Task: estimate the PBEsol result for hexagonal MoCo₅ [P-62m].
Answer: wavenumber of the lowest-lying optical phonon at the Brillouin zone centre (negative if imaginary) 177.3 cm-1

Q: What does r²SCAN give for trigonal Co₃AuSn₂ [P-3m1]?
A: The cell volume per atom is 14.8 Å^3/atom.

Q: What does r2SCAN+rVV10 give for the (001) surface of wolframite-type FeWO₄ (7.4 Å film)?
A: The ionisation energy is 5.63 eV.

Task: estimate the PBEsol result for Ca2Ni4ZnP3 [C222].
Answer: density of states within about 0.4 eV of the Fermi energy 0.534 states/eV per atom

Experimentally, undoped PbSe0.5Te0.5 (alloy, Fm-3m) has a band gap of 0.3 eV (300 K, optical gap).
Q: What does r²SCAN give for the P_Se defect (site 1 of 2) in tetragonal Pb₂SeTe [P4/mmm] (1 in 6)?
A: The calculated maximum bandgap in the neighbourhood of the Fermi energy is 0.422 eV and the calculated energy gap between occupied and unoccupied states is 0.000 eV.

Q: What does r²SCAN give for Nb substituting for Ti (14-fold site) in Ti2Sn [P63/mmc] (1 in 24)?
A: The density of states within about 0.4 eV of the Fermi energy is 0.801 states/eV per atom.

Task: estimate the HSE06 result for a (11-20)-oriented film of Sr₂AsI (about 9 Å thick (on the ordered crystal's own axes)).
Answer: electron affinity χ 2.10 eV

Task: estimate the PBEsol result for hexagonal K₂HfH₆ [P-62m].
Answer: single-crystal elastic constant C33 124.3 GPa, single-crystal elastic constant C44 19.07 GPa, isotropic Poisson ratio (VRH) 0.240, polycrystalline longitudinal sound velocity 4.303 km s⁻¹, transverse wave speed cT in a polycrystalline solid 2.517 km s⁻¹ and elastic Debye temperature θD 360.5 K

Task: estimate the LDA result for the Ge_Si defect in orthorhombic TaCoSi [Pnma] (1 in 8) (remark: doubtful: it includes the strain energy of another functional's geometry).
Answer: substitutional energy 0.88 eV

Q: What does WC give for the neutral Rh_Al defect in orthorhombic RhPtAl₂ [Cmmm] (32-atom cell)?
A: The density of states within about 0.4 eV of the Fermi energy is 0.328 states/eV per atom.

In the lab, bulk ScPdSi (Pnma) shows a band gap of 0 eV (a metal, no gap).
Task: estimate the r²SCAN result for the (001) surface of orthorhombic ScPdSi [Pnma] (11.2 Å film).
Answer: calculated energy gap 0.00 eV

Task: estimate the LDA result for the (100) surface of tetragonal LaHf₂Ir₂ [I4/mmm] (6.7 Å film).
Answer: work function φ 3.99 eV